* ThCr2Si2-type Ir₂GdSi₂: DFT-PBEsol lattice constant a 4.044 Å, length of lattice vector c 9.960 Å, volumetric mass density 12.19 g/cm^3, mean nearest-neighbor separation 2.534 Å, smallest first-neighbour distance of silicon 2.391 Å, distance from silicon to the furthest atom in its first coordination sphere 2.428 Å [experiment: a = 4.06, c = 9.93 Å (X-ray diffraction)]
* rhombohedral Cu₃PtTa₂ in R3̄m, no. 166: DFT-r2SCAN lattice constant a 4.880 Å, length of lattice vector c 12.34 Å, volumetric mass density 14.63 g/cm^3, mean nearest-neighbor separation 2.590 Å
* tetragonal Zn₂MgO₃ in I4̄m2, no. 119, +2% isotropic strain within the (001) plane: DFT-r2SCAN lattice constant a 3.301 Å, length of lattice vector c 13.11 Å, volumetric mass density 4.719 g/cm^3, mean nearest-neighbor separation 1.976 Å, smallest first-neighbour distance of oxygen 1.969 Å, distance from oxygen to the furthest atom in its first coordination sphere 1.987 Å
* GaB4As3PSb in P1: DFT-r2SCAN lattice constant a 5.022 Å, b-axis lattice constant 6.102 Å, length of lattice vector c 6.115 Å, volumetric mass density 5.213 g/cm^3, mean nearest-neighbor separation 2.089 Å, smallest first-neighbour distance of boron 1.987 Å
* cubic strontium scandate in Fd3̄m, no. 227: DFT-r2SCAN lattice constant a 9.256 Å, volumetric mass density 4.046 g/cm^3, mean nearest-neighbor separation 2.170 Å [experiment: SrSc2O4 (Pnma): density = 4.59 g/cm³]
* trigonal Cd₆SSe₄Te in P3m1, no. 156: DFT-r2SCAN lattice constant a 4.360 Å, length of lattice vector c 21.33 Å, volumetric mass density 5.438 g/cm^3, mean nearest-neighbor separation 2.646 Å
* rhombohedral MoLa₆O₁₂ in R3̄, no. 148: DFT-HSE06 lattice constant a 10.26 Å, length of lattice vector c 9.916 Å, volumetric mass density 6.175 g/cm^3, mean nearest-neighbor separation 2.180 Å
* Ba2CuTeO6 in I4/mmm: DFT-r2SCAN (remark: doubtful: two programs disagree under PBEsol) lattice constant a 5.601 Å, length of lattice vector c 8.673 Å, mean nearest-neighbor separation 2.119 Å